Simulation summary

MgZnSe2 in I-42d | DD-RSH-CAM | calculated minimum direct band gap: 3.514 eV
SSeSi in #46, at 6 GPa | HSE06+D3 | a-axis length: 5.513 Å | lattice parameter b: 8.620 Å | lattice constant c: 5.351 Å | calculated density: 3.633 g cm⁻³ | mean nearest-neighbour distance: 2.156 Å | shortest S nearest-neighbour distance: 2.114 Å [observed: SSeSi (phase not stated) at ambient pressure: density = 2.63 g/cm³ (orthorhombic, shock-synthesised)]
Cu3Au-type Pd3Sn, biaxial ε∥ = +3%, (110) plane | PBEsol | average volume per atom: 16.3 Å3/atom [observed: unstrained Pd3Sn (Pm-3m): volume = 15.71 Å³/atom (diffraction)]
CsInBr2 in R-3m, +2.25% biaxial strain in the (0001) plane | BLYP | strain energy Es: 2.264 meV per atom | average in-plane stress (σxx + σyy)/2 (tensile > 0): 0.338 GPa